formula	symmetry	case	theory	result	measured
Al6AsP5	#8	uniaxial strain ∥ [001]: +1%	r2SCAN meta-GGA	a 6.748 Å; b 11.64 Å; cell length c 6.809 Å; density 2.586 g/cc; average distance from each atom to its closest neighbor 2.378 Å; shortest As nearest-neighbour distance 2.435 Å	-
Y6PdIn2	#189	-	r2SCAN meta-GGA	a 8.765 Å; cell length c 3.831 Å; density 5.665 g/cc; average distance from each atom to its closest neighbor 3.116 Å	-
CH3SiNO	Pnma	+1% biaxial strain in the (001) plane	HSE06+D3	a 8.017 Å; b 6.646 Å; cell length c 6.967 Å; density 1.308 g/cc; average distance from each atom to its closest neighbor 1.348 Å; shortest N nearest-neighbour distance 1.192 Å	CH3SiNO (Pnma): a = 7.96, b = 6.52, c = 7.1 Å (single crystal, 138 K, single-crystal X-ray diffraction, on the paper's own axes)
Zr6CrSb2	#189	-	r2SCAN meta-GGA	a 7.787 Å; cell length c 3.691 Å; density 7.220 g/cc; average distance from each atom to its closest neighbor 2.838 Å	-
L10 CoPt	-	uniaxial strain ∥ [001]: +0.5%	DFT (PBEsol)	a 2.652 Å; cell length c 3.687 Å; density 16.27 g/cc; average distance from each atom to its closest neighbor 2.630 Å; shortest Pt nearest-neighbour distance 2.630 Å; maximum first-shell Pt–neighbour separation r_max 2.652 Å	unstrained CoPt (P4/mmm): a = 2.691, c = 3.684 Å (diffraction); unstrained CoPt (phase not stated): density 15.74 g/cm³ (annealed, partially ordered)
LaRuPbSi	P21/m	-	r2SCAN meta-GGA	a 4.557 Å; b 4.416 Å; cell length c 9.104 Å; density 8.789 g/cc; average distance from each atom to its closest neighbor 2.640 Å; lattice angle β of the conventional cell 101.4 degrees	-
Zr2CoNi3Ge3	#38	+2% (001) biaxial strain	r2SCAN meta-GGA	a 4.007 Å; b 10.19 Å; cell length c 6.401 Å; density 8.074 g/cc; average distance from each atom to its closest neighbor 2.493 Å; shortest Ni nearest-neighbour distance 2.384 Å	-
La6CoSn2	#189	-	r2SCAN meta-GGA	a 8.464 Å; cell length c 4.475 Å; density 6.757 g/cc; average distance from each atom to its closest neighbor 3.170 Å; shortest Co nearest-neighbour distance 2.912 Å; maximum first-shell Co–neighbour separation r_max 2.912 Å	-
Sr2Pd4As3	#119	+0.5% (001) biaxial strain	r2SCAN meta-GGA	a 4.359 Å; cell length c 19.86 Å; density 7.265 g/cc; average distance from each atom to its closest neighbor 2.659 Å; shortest Sr nearest-neighbour distance 3.256 Å; maximum first-shell Sr–neighbour separation r_max 3.479 Å	-
Mo4SSe3Te4	Cm	-	r2SCAN+rVV10	a 28.06 Å; b 3.408 Å; cell length c 5.896 Å; density 7.004 g/cc; average distance from each atom to its closest neighbor 2.565 Å; lattice angle β of the conventional cell 102.1 degrees	-
Fe3CoPtNi7	Pmmm	-	r2SCAN meta-GGA	a 3.544 Å; b 3.610 Å; cell length c 10.65 Å; density 10.14 g/cc; average distance from each atom to its closest neighbor 2.481 Å	-
La2CuIrAs2O2	#115	-1.5% (001) biaxial strain	r2SCAN meta-GGA	a 4.084 Å; cell length c 8.655 Å; density 8.229 g/cc; average distance from each atom to its closest neighbor 2.407 Å; shortest Ir nearest-neighbour distance 2.437 Å; maximum first-shell Ir–neighbour separation r_max 2.437 Å	-